DFT results

With r²SCAN+D3(BJ)-ATM, we obtain for Mg2Sc2MoWO8 (space group C2/m) (under uniaxial strain of -1.5% in the [010] direction) (remark: not the ground state) a magnetization M of 0.00 μB/atom. Calculations on TaFe4Pd (space group F-43m) with vdW-DF-cx yield a magnetization M of 1.22 μB/atom. With r²SCAN+rVV10, we obtain for Pt (space group Fm-3m) (+3% uniaxial strain along [111], other dimensions held) a (ρλ)_ab of 3.539 10⁻¹⁶ Ω m², a ρ0 × λ (∥ c) of 4.074 10⁻¹⁶ Ω m², an E_strained − E_unstrained of 14.05 meV per atom and an axial stress under uniaxial loading (tensile positive) of 9.671 GPa. With TM, we obtain for CoNi (space group R-3m) a magnetization M of 1.18 μB/atom. As measured, Co0.5Ni0.5 (alloy, fcc, Fm-3m) has a saturation moment per atom of 1.173 μB (298 K). With SCAN+rVV10, we obtain for HfPtSi (space group F-43m) (under 7.5 GPa) a V/N of 17.4 Å³/atom. Experiment gives HfPtSi (Pnma) at ambient pressure a volume of 15.91 Å³/atom (diffraction). Calculations on LiZrPtGa (space group F-43m) (biaxially strained by +3% in the (001) plane) with LAK yield a V/N of 16.6 Å³/atom. Calculations on Pb3ZnSTe2Se (space group Pm) (uniaxial ε_[001] = +2.4%, ε⊥ = 0) with HSE03 yield a calculated band gap Eg of 1.18 eV. With optB88-vdW, we obtain for CsHg4P2As (space group P4/mmm) a V/N of 26.9 Å³/atom. Calculations on LaLiO2 (space group R-3m) with PBEsol yield a V/N of 17.5 Å³/atom. With PBEsol, we obtain for CaGaH5 (space group P21) (biaxially strained by +1% in the (001) plane) a V/N of 10.2 Å³/atom. Calculations on La2O2Te (space group P-3m1) with MACE-MPA-0 (machine-learned potential) yield a lowest ω_opt(Γ) (< 0 if imaginary) of 82.43 cm^-1. Calculations on HgZn2CdSSe3 (space group Cm) (+1.5% biaxial strain in the (001) plane, other dimensions held) with HSE06 yield a calculated band gap Eg of 1.25 eV. Calculations on In2Ga2Sb3As (space group P3m1) (+3% biaxial strain in the (0001) plane) with MS-PBEl yield a V/N of 32.4 Å³/atom. With PBEsol, we obtain for SrPtF (space group R-3m) (remark: without LO-TO splitting) an ω_max(Γ) of 278 cm^-1. Calculations on Hf2B (space group R3m) with SevenNet-l3i5 (machine-learned potential) yield a lowest ω_opt(Γ) (< 0 if imaginary) of 47.74 cm^-1. Calculations on CrMn2Ga (space group Fm-3m) with r²SCAN (remark: doubtful: the run may have ended in a false, metastable or unconverged electronic or spin state) yield a density of states within about 0.2 eV of the Fermi energy of 0.890 states/eV per atom, a mean carrier speed at the Fermi energy of 3.746 10⁵ m/s, a spin polarisation near the Fermi level of -40.36 % and a largest atomic spin magnetic moment of 3.929 μB. With r²SCAN, we obtain for K6B2Sb2AsP (space group P1) a V/N of 33.7 Å³/atom. Calculations on Fe2SnSi (space group Immm) with HSE06 yield a calculated band gap Eg of 0.00 eV. Calculations on CaZn2GaSi (space group I4mm) with HSE06 yield a density of states within about 0.2 eV of the Fermi energy of 0.173 states/eV per atom, a polycrystalline shear modulus in the Voigt-Reuss-Hill approximation of 52.52 GPa, a VRH Young's modulus of 124.9 GPa, a C11 of 132.0 GPa, a C12 of 31.44 GPa and a C13 of 29.51 GPa. With HSE06, we obtain for Ti3RePt2 (space group P4/mmm) a bulk modulus of 225 GPa. With HSE06, we obtain for LuNi2Si2 (space group I4/mmm) a V/N of 14.3 Å³/atom. Calculations on MnRuNiAl (space group F-43m) (under uniaxial strain of +2.25% in the [001] direction) with HSE06 yield a density of states within about 0.2 eV of the Fermi energy of 0.353 states/eV per atom, a spin polarisation near the Fermi level of 25.98 %, a largest atomic spin magnetic moment of 3.998 μB, an E_strained − E_unstrained of 3.751 meV per atom and an axial stress under uniaxial loading (tensile positive) of 3.999 GPa. Calculations on fcc Ir (space group Fm-3m) (biaxially strained by -1.6% in the (111) plane) with r²SCAN yield a (ρλ)_ab of 3.728 10⁻¹⁶ Ω m², a ρ0 × λ (∥ c) of 3.550 10⁻¹⁶ Ω m², an E_strained − E_unstrained of 19.59 meV per atom and a mean in-plane stress (negative in compression) of -14.44 GPa. With HSE06, we obtain for Ca4N2ClI (space group P-6m2) (under 8 GPa) a calculated band gap Eg of 3.22 eV. With HSE06, we obtain for Co2C (space group Pnnm) (-2.25% equibiaxial strain in (001), other strain components zero) a lowest ω_opt(Γ) (< 0 if imaginary) of 170.7 cm^-1. With HSE12, we obtain for BaAu2Ga2 (space group I4/mmm) (under uniaxial strain of +2.25% in the [001] direction) a V/N of 23.7 Å³/atom. Calculations on Au4Ag2ZnCd (space group I4/mmm) (under uniaxial strain of +3% in the [110] direction) with PET-MAD-S 1.6 (machine-learned potential) yield a V/N of 17.6 Å³/atom. With PBEsol, we obtain for spinel CdIn2O4 (space group Fd-3m) (biaxially strained by +2.4% in the (111) plane) an E_strained − E_unstrained of 11.08 meV per atom and a mean in-plane stress (negative in compression) of 5.222 GPa. Calculations on Nb2Pt (space group I4/mcm) with SevenNet-0 (machine-learned potential) yield a polycrystalline shear modulus in the Voigt-Reuss-Hill approximation of 30.16 GPa, a VRH Young's modulus of 86.37 GPa, a C11 of 239.9 GPa, a C12 of 187.5 GPa, a C13 of 186.8 GPa and a C33 of 329.4 GPa. With r²SCAN, we obtain for Ga4NP2As (space group Cm) (+2.4% equibiaxial strain in (001), other strain components zero) an E_strained − E_unstrained of 14.32 meV per atom and a mean in-plane stress (negative in compression) of 4.964 GPa. Calculations on YZr2Rh3 (space group P4/mmm) with PBEsol+DMFT yield a calculated band gap Eg of 0.00 eV. With HSE06, we obtain for WTa3C4 (space group Amm2) a lowest ω_opt(Γ) (< 0 if imaginary) of 92.99 cm^-1.